crystal	symmetry	system	experimental value	functional	remark	result
CaRuO3	I4/mcm	-	-	HSE	-	largest on-site spin moment 1.090 μ_B
Ti2Cl3Br3	Cm	sheet, 2 layers	-	PBE+D3(BJ)	-	largest on-site spin moment 0.844 μ_B
rutile-type VF2	-	(001) facet, 4.9 Å thick	-	PBE+U	-	largest on-site spin moment 2.669 μ_B
NbVSn2O8	Immm	-	-	LAK	-	largest on-site spin moment 1.826 μ_B
Ti2SiGeO8	Immm	erbium substitutional on titanium (Er_Ti), 1 in every 6 substituted	-	GGA-PBEsol	-	largest on-site spin moment 3.081 μ_B
Bi2O2Se	I4/mmm	phosphorus substitutional on selenium (P_Se), 1 in every 5 substituted	-	WC	-	largest on-site spin moment 0.447 μ_B
HfVO4	P-42_1m	(100) facet, 9.3 Å thick	-	WC	-	largest on-site spin moment 1.442 μ_B
GdSc4In3O12	P3m1	-	-	B3LYP	-	largest on-site spin moment 6.786 μ_B
LaBi2FeO6	R3	-	-	r²SCAN	-	largest on-site spin moment 3.871 μ_B
Cr4S3OBr4	-	sheet	-	rev-vdW-DF2	-	largest on-site spin moment 2.974 μ_B
InSbNi2O6	R3	-	ordered moment = 1.89 μB (trigonal corundum-related Ni3TeO6 type, for Ni, 1.7 K, neutron powder diffraction)	GGA-PBE	not the ground state	largest on-site spin moment 1.579 μ_B
CrPS4	C2/m	isolated sheet, 2-layer	-	rev-vdW-DF2	-	largest on-site spin moment 2.775 μ_B
InGaS3	R3c	neutral In vacancy, 30-atom cell	-	r²SCAN	-	largest on-site spin moment 0.274 μ_B
CuSO4	Cmcm	-	CuSO4 (CuSO4 type, Pnma): ordered moment = 0.8 μB (for Cu, neutron diffraction)	PBE+U	-	largest on-site spin moment 0.767 μ_B
NaCrSe2	R-3m	-	ordered moment = 2.3 μB (for Cr, neutron diffraction)	GGA-PBEsol	-	largest on-site spin moment 2.847 μ_B
ordered VCl1.5Br1.5	-	isolated sheet	-	rVV10	-	largest on-site spin moment 1.901 μ_B
CeCu2Ge2	I4/mmm	-	ordered moment = 0.77 μB (polycrystal, for Ce, 1.5 K, neutron powder diffraction)	GGA-PBEsol	-	largest on-site spin moment 0.557 μ_B
FeNiCl4	C2/m	isolated sheet, 1L	-	LDA	-	largest on-site spin moment 3.540 μ_B
AlSb	F-43m	neutral Al vacancy, 32-atom cell	-	HSE	-	largest on-site spin moment 0.232 μ_B
TiAl3O6	R3	-	-	RPBE	-	largest on-site spin moment 0.786 μ_B
NaFeF3	Cmcm	-	NaFeF3 (Pnma): ordered moment = 4.242 μB (for Fe, powder neutron diffraction)	r2SCAN+rVV10	-	largest on-site spin moment 3.441 μ_B
Li6VBr2Cl6	Fm-3m	-	-	r²SCAN	-	largest on-site spin moment 2.648 μ_B; alloy formation enthalpy from the Fm-3m parent compounds Li6VCl8 and Li6VBr8 12.00 meV atom⁻¹
AlBN2	R3m	neutral vacant aluminum site (Va_Al), 28 atoms per supercell	-	r²SCAN	doubtful	largest on-site spin moment 0.621 μ_B
AuBe5-type ZrNi5	F-43m	-	-	GGA-PBE	-	largest on-site spin moment 0.278 μ_B
MnSe	R-3m	-	-	GGA-PBEsol	-	largest on-site spin moment 3.975 μ_B
MoO2Br2	-	chlorine substitutional on oxygen (Cl_O) (site 2 of 2) in a sheet, doped with 25% chlorine	-	GGA-PBE	doubtful	largest on-site spin moment 0.567 μ_B
Li2NbBiO6	R3	Ti substituting for Bi, 1 in 4	-	r²SCAN	-	largest on-site spin moment 0.086 μ_B
MgHgSeTe	R3m	thallium substitutional on mercury (Tl_Hg), doped with 14.3% thallium	-	LAK	-	largest on-site spin moment 0.162 μ_B
MnGeO3 ilmenite	-	-	ordered moment = 4.6 μB (for Mn, 4.2 K, time-of-flight neutron powder diffraction)	WC	-	largest on-site spin moment 4.405 μ_B
RuCo5	C2/m	(100) facet, 6.1 Å thick	-	GGA-PBEsol	-	largest on-site spin moment 1.754 μ_B
AuCrO2	R-3m	(11-20) surface, 9.1 Å film	-	GGA-PBE	-	largest on-site spin moment 2.708 μ_B
cubic RbCaF3	-	neutral vacant rubidium site (Va_Rb), 40 atoms per supercell	-	GGA-PBEsol	doubtful: the cell's symmetry or starting geometry may have kept it from a lower structure	largest on-site spin moment 0.051 μ_B